First-principles data

| crystal | symmetry | system | measured | theory | remark | result |
|---|---|---|---|---|---|---|
| CuAg3Zn2Si2S8 | P1 | - | - | GGA-PBEsol | - | computed bandgap energy 1.3 eV |
| SrP | P-62m | S substituting for P (site 1 of 2), 1 in 18 | - | r²SCAN+SOC | doubtful: it includes the strain energy of another functional's geometry | energy of substitution -0.6 eV |
| MgYLuNi9 | R3m | - | - | SevenNet-0 (machine-learned potential) | - | ΔE_f -0.4 eV atom⁻¹ |
| Ba3CaNi | R-3m | zinc substituting for nickel, 1/7 substitution | - | vdW-DF3-opt1 | - | density of electronic states g(E) within roughly 0.4 eV on either side of the Fermi level 0.981 states/eV per atom |
| Cs2KRbTe2Se4 | Cm | - | - | SCAN | doubtful: it includes the strain energy of another functional's geometry | mixing energy relative to Cs2KRbTe6 and Cs2KRbSe6 in the Cm structure -54.95 meV per atom |
| RuAl2 | I4/mmm | - | - | BEEF-vdW | - | average volume per atom 14 Å^3/atom |
| Zr2Si | I4/mcm | - | a = 6.581, c = 5.372 Å (diffraction) | r²SCAN | - | length of lattice vector a 6.631 Å; c lattice constant 5.295 Å |
| Zn2Ti3O8 | C2/m | neutral interstitial lithium atom, supercell of 26 atoms | - | r²SCAN+D3(BJ) | - | total spin moment m_s of the cell 1 μB; highest spin magnetic moment among all atomic sites 0.175 μB |
| D022 VPd3 | I4/mmm | niobium substituting for vanadium, 1/8 substitution | - | r²SCAN+D3(BJ)-ATM | doubtful: it includes the strain energy of another functional's geometry | energy of substitution -0.8 eV |
| VInF3 | Pm-3m | titanium substituting for vanadium, 1/6 substitution | - | r²SCAN0 | doubtful | computed widest gap in the density of states around E_F 1.991 eV |
| MgLa14Bi | P4/mmm | neutral lanthanum vacancy (site 1 of 5), relative to the pure elements, supercell of 32 atoms | - | LDA | doubtful: it includes the strain energy of another functional's geometry | energy of formation 1.6 eV |
| W3MoS5Te3 | Pm | nitrogen substituting for sulfur (site 4 of 5), 1/10 substitution | - | HSE06+D3(BJ) | - | computed HOMO-LUMO energy gap ΔE_HL 0.000 eV |
| Ca3ScCoO6 | R-3c | zinc substituting for cobalt, 1/4 substitution | - | GGA-PBEsol | - | length of lattice vector a 9.129 Å; c lattice constant 10.50 Å; average distance from the dopant site to its 6 nearest neighbors 2.069 Å; volume change per atom 1.595 % |
| Mg3PdGa2Al3 | P-62m | - | - | HSE | - | computed bandgap energy 0.0 eV |
| In4GaAs5 | Cm | neutral indium vacancy (site 4 of 4), relative to the pure elements, supercell of 30 atoms | - | AM05 | doubtful: it includes the strain energy of another functional's geometry | energy of formation 3.3 eV |
| CaMgP | I4/mmm | - | - | r²SCAN | - | average volume per atom 21 Å^3/atom |
| Ca2Cu3ZnGe4 | P-4m2 | - | - | r²SCAN | - | density of electronic states g(E) within roughly 0.4 eV on either side of the Fermi level 0.308 states/eV per atom |
| Pd5Si | Cmcm | - | - | LDA | - | density of electronic states g(E) within roughly 0.4 eV on either side of the Fermi level 0.711 states/eV per atom |
| MgZnO2 (100) | P4/nmm | 9.0 Å thick film | - | PBEsol+U | doubtful: it includes the strain energy of another functional's geometry | surface energy per unit area 2.1 J/m2 |
| Hf2TiNbSi8 | C222 | neutral Si vacancy (next to 2 Hf, 9 Si and 3 Ti), 36-atom cell | - | HSE | - | density of electronic states g(E) within roughly 0.4 eV on either side of the Fermi level 0.283 states/eV per atom |
| Ba2Au2Sn (100) | Immm | 9.5 Å thick film | - | r²SCAN | - | average nearest-neighbor distance 2.995 Å; film thickness (nucleus to nucleus) 7.527 Å; minimum distance between any two atoms 2.697 Å |
| Fe5Al6 | C2/m | Ni substituting for Fe (8-fold site), 1 in 15 | - | AM05 | doubtful: it includes the strain energy of another functional's geometry | energy of substitution -1.0 eV |
| Hf3TiS2Se6 | C2/m | neutral Hf vacancy (next to 4 S and 2 Se), 36-atom cell | - | r²SCAN+D3(BJ) | - | average outward movement of the atoms coordinating the defect site 0.095 Å; largest displacement of a host atom 0.163 Å |
| RbRuF6 (11-20) | R-3m | 11.7 Å thick film | - | HSE | - | highest spin magnetic moment among all atomic sites 1.895 μB |
| TlNbOBr4 | C2 | sheet, layer number N = 1 | - | r²SCAN+rVV10 | - | E_vac − E_VBM 6.9 eV |
| dreyerite (BiVO4) | - | niobium substituting for vanadium, 1/6 substitution | - | GGA-PBEsol | - | energy of substitution -0.2 eV |
| Ag2MoBr6 | R-3 | - | - | HSE | - | highest spin magnetic moment among all atomic sites 1.752 μB |
| ZrCuGe | P4/nmm | - | - | GGA-PBEsol | - | ΔE_f -0.7 eV atom⁻¹ |
| ScCuHfSe4 | Imma | - | - | HSE | - | computed widest gap in the density of states around E_F 0.593 eV; computed HOMO-LUMO energy gap ΔE_HL 0.593 eV |
| SrNi4Sn2 | I4/mcm | - | - | GGA-PBEsol | - | computed bandgap energy 0.0 eV |
| AgNCO | P21/m | - | - | LDA | - | computed widest gap in the density of states around E_F 3.017 eV; computed HOMO-LUMO energy gap ΔE_HL 3.017 eV |
| SiO2 | C2/m | carbon substituting for oxygen (site 8 of 8), 1/24 substitution | - | SCAN+rVV10 | doubtful: it includes the strain energy of another functional's geometry | energy of substitution 8.1 eV |